Task: estimate the DFT (PBEsol) result for tetragonal KLaHf₂Se₆ (space group P4/mmm).
Answer: density 6.195 g/cm³, mean nearest-neighbor separation 2.763 Å, cell parameter a 5.138 Å, cell length c 10.24 Å and average Se-site bond length (2 nearest neighbors) 2.585 Å

Q: What does DFT (PBEsol) give for Zr2CSi (space group Pmc21)?
A: The near-Fermi-level density of states (DOS, window half-width ≈ 0.2 eV) is 0.241 states/eV per atom.

Task: estimate the PBE+D3(BJ) result for SnS2 (space group P63/mmc) (remark: doubtful).
Answer: near-Fermi-level density of states (DOS, window half-width ≈ 0.2 eV) 0.137 states/eV per atom

Q: What does DFT (PBEsol) give for HfO2 (space group P42/nmc)?
A: The total energy with respect to the P21/c structure is 35.73 meV/atom.

Task: estimate the Stillinger-Weber (force field) result for orthorhombic ordered CdS₀.₅Se₀.₅ (space group Pmn2₁) (remark: without LO-TO splitting).
Answer: maximum zone-center phonon frequency (no LO-TO splitting) 367 cm-1

Task: estimate the DFT (PBEsol) result for orthorhombic PdSi (space group Pnma) (lattice fixed to that of NiSi).
Answer: near-Fermi-level density of states (DOS, window half-width ≈ 0.4 eV) 0.201 states/eV per atom

Task: estimate the DFT (PBE) result for Cu2InGaO4 (space group P-3m1).
Answer: ΔEf -1.19 eV per atom

Q: What does PET-OMat-S+D3(BJ) (machine-learned potential) give for rhombohedral ordered Sc₀.₅In₀.₅N (space group R3̄m) ((0001) plane strained biaxially by +1.6%)?
A: The ΔE vs. the undeformed cell is 7.554 meV/atom and the mean in-plane stress (negative in compression) is 6.256 GPa.

Q: What does DFT (r2SCAN) give for GeSiO4 (space group P321)?
A: The cell parameter a is 5.105 Å, the cell length c is 8.888 Å, the density is 2.727 g/cm³, the mean nearest-neighbor separation is 1.659 Å, the shortest Ge–neighbor distance in the first coordination shell is 1.717 Å and the maximum distance from Ge to its first-shell neighbors is 1.743 Å.

Task: estimate the DFT (PBEsol) result for orthorhombic ordered Zr₀.₅Ti₀.₅Si (space group Pmc2₁) (-1% uniaxial strain parallel to [001]).
Answer: mean atomic volume 15.9 Å³ per atom

Q: What does DFT (PBEsol) give for orthorhombic HfNbVIrO₈ (space group Pmmm)?
A: The near-Fermi-level density of states (DOS, window half-width ≈ 0.4 eV) is 0.451 states/eV per atom, the spin polarisation near the Fermi level is 48.53 % and the maximum atom-resolved spin moment is 0.991 μ_B.

Task: estimate the DFT-LDA result for SbFeO3 (space group P4mm).
Answer: calculated Eg 0.38 eV

Task: estimate the DFT (r2SCAN) result for rhombohedral KBiTe₂ (space group R3̄m).
Answer: mean atomic volume 37.2 Å³ per atom

Task: estimate the LAK result for monoclinic NaFeO₂ (space group C2/m) ((001) plane strained biaxially by +0.75%).
Answer: net magnetization 0.00 μB per atom
As measured, unstrained NaFeO2 (R-3m) has a saturation moment per atom of 1.25 μB (in a saturating field, pulsed-field magnetization to 25 T).

Task: estimate the PET-MAD-S 1.6 (machine-learned potential) result for Ca4BiNbS8 (space group C2/m).
Answer: mean atomic volume 25.3 Å³ per atom

Q: What does DFT (r2SCAN) give for hexagonal NiCu (space group P6̄m2) (remark: doubtful)?
A: The near-Fermi-level density of states (DOS, window half-width ≈ 0.2 eV) is 0.776 states/eV per atom.